Compound, Space group, System, Theory, Remark, Result, observed
LuBaO2I, "Cmcm, no. 63", on the lattice of BaBiO2I, SevenNet-0 (machine-learned potential), without LO-TO splitting, highest phonon wavenumber at q = 0 (without LO–TO splitting) 573 1/cm, -
Hf2Ti3TaN6 (hafnium titanium tantalum nitride), "Cm, no. 8", -, SevenNet-0 (machine-learned potential), -, K_0 290 GPa, -
Ga2In2S3Se, "P3m1, no. 156", +0.5% biaxial strain in the (0001) plane, PBE+D3(BJ), -, mean atomic volume 24.7 Å³ per atom, -
GeSc2Se2Te2, "I-4m2, no. 119", -1.6% biaxial strain in the (001) plane, DFT (LDA), -, mean atomic volume 24.3 Å³ per atom, -
intermetallic LaAg, "Pm-3m, no. 221", -, PET-OMat-S (machine-learned potential), -, shear modulus (VRH average) 19.05 GPa; aggregate Young's modulus Y (VRH) 50.47 GPa; C11 74.16 GPa; C12 34.91 GPa; C44 18.68 GPa; Hill-averaged Poisson ratio 0.325, "C11 60.3 GPa (270 K, elastic constant measurement), C12 43.2 GPa (270 K, elastic constant measurement), C44 20.9 GPa (270 K, elastic constant measurement)"
intermetallic CeNi5, "P6/mmm, no. 191", "at 12 GPa, started as Cccm", MACE-MPA-0 (machine-learned potential), -, H − H(P6/mmm) 0.000 meV atom⁻¹, -
InAl2As3, Imm2, -, PBEsol+SOC, -, calculated band gap 0.95 eV, -
RuGe (ruthenium germanide), "Pm-3m, no. 221", on the lattice of RuSi, DFT-PBEsol, without LO-TO splitting, highest phonon wavenumber at q = 0 (without LO–TO splitting) 222 1/cm, -
L12 Ir3Pa, -, +2.4% biaxial strain in the (001) plane, optB86b-vdW, -, mean atomic volume 17.3 Å³ per atom, unstrained Ir3Pa (Pm-3m): volume 16.57 Å³/atom (diffraction)
TiTaC2 (titanium tantalum carbide), "Pmmn, no. 59", +1.6% uniaxial strain along [100], DFT-r2SCAN, without LO-TO splitting, highest phonon wavenumber at q = 0 (without LO–TO splitting) 662 1/cm, -
HfZr2O6 (hafnium zirconium oxide), "I4/mmm, no. 139", -, DFT-PBE, -, average electron effective mass 0.88 m_e, -
Al2SeS, "P-6m2, no. 187", -, PBEsol0, -, calculated band gap 2.64 eV, -
Li12ReMoN8 (lithium rhenium molybdenum nitride), "P-4m2, no. 115", -, DFT-r2SCAN, -, net spin moment 0.05 μ_B/atom, -
Ba3HfZr2O9, P4/mmm, -, MACE-MPA-0 (machine-learned potential), -, lowest optical phonon frequency at Γ (imaginary shown as negative) 65.02 1/cm, -
Si5GeN8, "Pm, no. 6", +3% biaxial strain in the (001) plane, DFT-PBE, -, reciprocal of the direction-averaged inverse hole effective mass 1.067 m_e; energy difference ΔE with respect to the unstrained lattice 25.13 meV atom⁻¹; mean biaxial stress (tension positive) 11.94 GPa, -
WReS2Te2, P-6m2, -, PBE+D3(BJ), -, density 9.163 g/cc; average nearest-neighbor distance 2.558 angstrom; a-axis lattice constant 3.379 angstrom; unit-cell edge length c 12.64 angstrom; average W-site bond length (6 nearest neighbors) 2.708 angstrom, -
rhombohedral LaOF, -, -, DFT-PBEsol, -, calculated band gap 4.24 eV, -
EuRu2GaAs (europium ruthenium gallium arsenide), "I4mm, no. 107", -, DFT-PBE, -, mean atomic volume 18.8 Å³ per atom, -
AgLaOS, "P3m1, no. 156", -0.8% biaxial strain in the (0001) plane, PET-OMat-S (machine-learned potential), -, energy difference ΔE with respect to the unstrained lattice 1.661 meV atom⁻¹; mean biaxial stress (tension positive) -1.548 GPa, -
Si2GeSn, "Pmma, no. 51", -0.8% uniaxial strain along [100], DFT (LDA), -, longest Si–X distance (X = first-shell neighbor) 2.399 angstrom; average lateral strain 0.229 %, -
Co3Au3Sn2, P-6m2, "+3% biaxial strain in the (0001) plane, other dimensions held", PW91, -, density of states N(E) averaged over approximately E_F ± 0.2 eV 1.191 states/eV per atom; spin polarization P close to the Fermi level -61.60 %; maximum site-projected spin moment 1.297 μ_B, -
intermetallic Pd2Au7Sn3, "P3m1, no. 156", -, DFT-PBEsol, -, density 15.06 g/cc; average nearest-neighbor distance 2.789 angstrom; a-axis lattice constant 4.625 angstrom; unit-cell edge length c 11.59 angstrom; mean first-shell distance at the Au site 2.956 angstrom, -
intermetallic AlCu, "R-3m, no. 166", -2% biaxial strain in the (0001) plane, DFT-PBE, -, calculated band gap 0.00 eV, "unstrained AlCu (body-centered orthorhombic): band gap 0 eV (metallic, no gap)"
rhombohedral TaBiBa2O6, -, -, MACE-MPA-0 (machine-learned potential), -, mean atomic volume 16.3 Å³ per atom, -